Computed values

| formula | symmetry | system | functional | remark | result | observed |
|---|---|---|---|---|---|---|
| In4GaPAs4 | I4mm | - | BLYP | - | electronic density of states near the Fermi level (within about 0.2 eV) 0.576 states/eV per atom | - |
| Cd2AsI | P3m1 | - | B3LYP | - | theoretical smallest valence-to-conduction band gap at the same k-point 0.857 eV | - |
| PbSiO4 | I4_1md | - | PBE | - | cell volume per atom 11.4 Å³/atom | - |
| Sc2InAlO6 | R3 | under an applied pressure of 2 GPa | r2SCAN+D3(BJ)-ATM | - | average high-frequency dielectric constant 4.086; static refractive index n(0) averaged over directions 2.021; double refraction (n_e − n_o) -0.055 | - |
| Ga3As2Sb | F222 | atomic ordering with Imm2 symmetry | PBEsol | - | cell volume per atom 24.6 Å³/atom | - |
| WMoO4 | P-6m2 | (0001)-plane biaxial strain: +1% | PBE+D3(BJ) | - | strain energy E_s 4.529 meV/atom; average in-plane normal stress (+ tensile, − compressive) 6.481 GPa | - |
| HfTa5C6 | P-3m1 | - | revTPSS | doubtful: it includes the strain energy of another functional's geometry | formation energy per atom -0.81 eV per atom | - |
| TiSiO4 | I41md | at 3 GPa | PET-OMat-S (machine-learned potential) | - | cell volume per atom 9.2 Å³/atom | - |
| VBrCl | Cm | +1% uniaxial strain along [100] | HSE06 | - | maximum spin magnetic moment on a single atom 2.467 μ_B | - |
| cubic CsPbF3 | Pm-3m | - | r2SCAN | - | density 5.844 g/cm^3; mean nearest-neighbour (NN) spacing 2.616 Å; a 4.832 Å; mean distance d_avg of the 2 nearest atoms from the F site 2.416 Å | density 6 g/cm³, a = 4.8 Å |
| BN | - | sheet, +3% biaxial strain in its plane | rev-vdW-DF2 | - | IP 6.08 eV | - |
| half-Heusler TiCoSb | F-43m | at 2 GPa | r2SCAN | - | cell volume per atom 16.5 Å³/atom | - |
| Fe2AsO5 | Imma | - | PBE | - | magnetic moment 0.00 μ_B/atom | - |
| Ag2InSn | P4/mmm | - | revPBE | - | electronic density of states near the Fermi level (within about 0.2 eV) 0.325 states/eV per atom; ⟨v_F⟩ 11.62 10⁵ m/s | - |
| TiSi2O6 | C222 | 67% unlike-species pairs, P2 ordering | MACE-MPA-0 (machine-learned potential) | - | energy relative to the C222 ordering with 67% unlike pairs 5.704 meV/atom | - |
| Mg4CdZnAs4 | Pm | (100)-plane biaxial strain: -1% | PET-OMat-S+D3(BJ) (machine-learned potential) | - | cell volume per atom 20.1 Å³/atom | - |
| SnSi4C5 | I-4m2 | (100)-plane biaxial strain: -0.75% | LDA | - | electron band mass 0.29 m₀ | - |
| CoNiAu2Sn4 | P2/m | - | LAK | doubtful: it includes the strain energy of another functional's geometry | formation energy per atom 0.07 eV per atom | - |
| TlAlF4 | C2/c | - | HSE06@PBE | - | theoretical VBM–CBM gap 5.37 eV | - |
| GeSiO3 | - | 2D sheet | PBEsol | - | mean nearest-neighbour (NN) spacing 1.818 Å; thickness between the outermost atoms 4.043 Å; a 4.640 Å; mean distance d_avg of the 6 nearest atoms from the Si site 1.779 Å | - |
| GaAlAsSb | P3m1 | +0.8% biaxial strain in the (0001) plane | PBE | - | a 4.244 Å; lattice parameter c 6.929 Å; density 4.507 g/cm^3; mean nearest-neighbour (NN) spacing 2.553 Å; min. Al–1NN distance 2.559 Å; longest Al–X distance (X = first-shell neighbor) 2.705 Å | - |
| CdS | P63mc | on the lattice of CdSe | LDA | without LO-TO splitting | highest Γ-point phonon frequency 253 1/cm | CdS (F-43m): highest zone-centre phonon 246 cm⁻¹ (film, 4.1 nm, 100 K, in situ resonant Raman) |
| RhNi | R-3m | at the lattice parameters of CoNi | r2SCAN | - | electronic density of states near the Fermi level (within about 0.2 eV) 1.062 states/eV per atom; ⟨v_F⟩ 4.400 10⁵ m/s; spin polarisation in the vicinity of the Fermi level -28.02 %; maximum spin magnetic moment on a single atom 0.786 μ_B | - |
| LiSbTe2 | P-3m1 | under uniaxial strain of -3% in the [0001] direction, other dimensions fixed | vdW-DF-cx | without LO-TO splitting | highest Γ-point phonon frequency 292 1/cm | - |